At the r2SCAN-L level, cubic Ba-Pt-Cd compound BaPt₄Cd (space group F4̄3m) (-2% biaxial strain parallel to (001)) shows a cell volume per atom of 20 Å³/atom.
According to rSCAN, LiAg3 (space group Pm-3m) (remark: doubtful) has an electronic DOS in a window of about ±0.2 eV centered on the Fermi energy of 0.324 states/eV per atom and a mean magnitude of the group velocity on the Fermi surface of 10.07 10⁵ m/s.
At the PET-OMat-S (machine-learned potential) level, rhombohedral ordered TaSi₁.₅Ge₂.₅ (space group R3m) shows a formation energy per atom of 0.5 eV per atom.
At the DFT (r2SCAN) level, K2Ba2BiSb (space group P-4m2) (1 + 1 superlattice) shows an electron band mass of 0.24 m₀.
At the DFT (PBEsol) level, orthorhombic CsRbNa₂Zr₂O₆ (space group Amm2) shows a K0 of 56 GPa.
At the SCAN level, wurtzite SiC (under uniaxial strain of -0.8% in the [11̄00] direction) shows a cell volume per atom of 10 Å³/atom. In experiments on unstrained SiC (P63mc), the volume is 10.34 Å³/atom (diffraction).
According to HISS, tetragonal Ca-Ag-Zn compound CaAg₄Zn₂ (space group I4/mmm) has a computed VBM–CBM gap of 0.0 eV.
According to DFT (r2SCAN), TiRuAl2 (space group F-43m) has a lattice parameter along the a axis of 6.117 Å, a calculated density of 5.887 g/cm^3, an average distance from each atom to its closest neighbor of 2.649 Å, a shortest Ru–X distance (X in the first shell) of 2.649 Å and a longest Ru–neighbour distance in the first coordination sphere of 2.649 Å.
At the BEEF-vdW level, rhombohedral Ta-Co-Al compound Ta₂CoAl₃ (space group R3̄m) shows a stiffness matrix element C33 of 342.1 GPa, a stiffness matrix element C44 of 119.0 GPa, a Voigt-Reuss-Hill Poisson ratio ν_VRH of 0.229, a longitudinal wave velocity of the polycrystalline aggregate of 5.916 km/s, a transverse sound velocity vt of the polycrystalline aggregate of 3.506 km/s and an elastic Debye temperature θD of 470.9 K.
According to DFT (r2SCAN), hexagonal scandium niobium boride Sc₂NbB₆ (space group P6/mmm) has an electronic DOS in a window of about ±0.2 eV centered on the Fermi energy of 0.170 states/eV per atom, a GH of 236.9 GPa, a VRH-averaged elastic modulus E of 529.4 GPa, a stiffness matrix element C11 of 584.8 GPa, a stiffness matrix element C12 of 45.39 GPa and a stiffness matrix element C13 of 100.5 GPa.
According to DFT (PBEsol), monoclinic In₂SnBr₂I₂ (space group C2/m) has an electron band mass of 0.44 m₀.
At the DFT (PBEsol) level, tetragonal calcium lead telluride Ca₄PbTe₅ (space group I4/mmm) shows a cell volume per atom of 32 Å³/atom.
At the DFT-LDA level, tetragonal Hf-Nb-Au compound Hf₂NbAu (space group P4/mmm) shows an electronic DOS in a window of about ±0.2 eV centered on the Fermi energy of 0.940 states/eV per atom and a mean magnitude of the group velocity on the Fermi surface of 4.130 10⁵ m/s.
At the DFT (PBEsol) level, monoclinic BiSbSiO₅ (space group Cm) shows a calculated density of 6.678 g/cm^3, an average distance from each atom to its closest neighbor of 1.860 Å, a lattice parameter along the a axis of 5.398 Å, a unit-cell parameter b of 15.17 Å, a c-axis length of 5.331 Å and a cell angle beta (conventional cell) of 91.08 degrees.
According to DFT (r2SCAN), tetragonal potassium bismuth zirconium oxide KBiZr₂O₆ (space group P4mm) has a cell volume per atom of 15 Å³/atom.
According to DFT (PBEsol), tetragonal Nb-Rh-Zn compound NbRh₂Zn (space group I4/mmm) has an electronic DOS in a window of about ±0.2 eV centered on the Fermi energy of 0.380 states/eV per atom, a mean magnitude of the group velocity on the Fermi surface of 5.686 10⁵ m/s, a GH of 82.51 GPa, a VRH-averaged elastic modulus E of 221.3 GPa, a stiffness matrix element C11 of 289.4 GPa and a stiffness matrix element C12 of 188.2 GPa.